formula; symmetry; case; experiment; method; cell volume per atom [A^3/atom]
rhombohedral MnPtO3 (manganese platinum oxide); R3c, No. 161; -; -; r²SCAN; 11.0
cubic TiRuTe (titanium ruthenium telluride); F-43m, No. 216; -; -; r²SCAN; 18.9
monoclinic Na2PS3; C2/m, No. 12; -; -; r²SCAN; 22.7
trigonal lithium borofluoride; P3_1, No. 144; -; LiBF4 (P3121): volume = 12.67 Å³/atom (200 K, diffraction); r²SCAN; 14.9
cubic Cs2AuAs (cesium gold arsenide); Fm-3m, No. 225; -; -; GGA-PBE; 42.7
TaWB8; P-6m2; -; -; r²SCAN; 8.5
monoclinic NaNi3O6 (sodium nickel oxide); C2/m, No. 12; -; -; r²SCAN; 11.6
tetragonal EuRhSiH; P4/nmm, No. 129; -; -; r²SCAN; 16.4
NaOsWO6; P21/m; -; -; r2SCAN+rVV10; 11.9
tetragonal Fe2CoIr intermetallic; P4/mmm, No. 123; -; -; r2SCAN+rVV10; 12.4
SrAu4In4; P4/nbm; -; -; r²SCAN; 24.8
tetragonal LiTlS2 (lithium thallium sulfide); I-42d, No. 122; -; -; r2SCAN+rVV10; 23.3
CrMn; Pm-3m; -; -; r²SCAN; 14.1
tetragonal K5AlSe4 (potassium aluminum selenide); P-42m, No. 111; -; -; HSE; 33.1
monoclinic MgMnS2 (magnesium manganese sulfide); C2/c, No. 15; -; -; r²SCAN; 17.5
monoclinic RbNaLi3Br5 (rubidium sodium lithium bromide); P2_1, No. 4; -; -; GGA-PBE; 31.8
cubic U4Ir7Be6 intermetallic; Im-3m, No. 229; no spin; -; r²SCAN; 14.8
orthorhombic CsAuTeO5; Cmcm, No. 63; -; -; r²SCAN; 18.8
hexagonal LiClO4·3H2O; P6_3mc, No. 186; -; volume = 9.38 Å³/atom (diffraction); r2SCAN+D4; 8.8
cubic Cs2PbCdF6 (cesium lead cadmium fluoride); Fm-3m, No. 225; -; -; PBE0; 20.5
tetragonal Li4Mn3GeP2; P4mm, No. 99; -; -; r²SCAN; 15.6
triclinic ordered VBr2.5Cl0.5; P1, No. 1; -; -; r2SCAN+U+rVV10; 26.8
rhombohedral Ba2CaAl3Si3 (barium calcium aluminum silicide); R32, No. 155; -; -; r²SCAN; 26.3
tetragonal lutetium oxide fluoride; P4/nmm, No. 129; -; -; r²SCAN; 13.0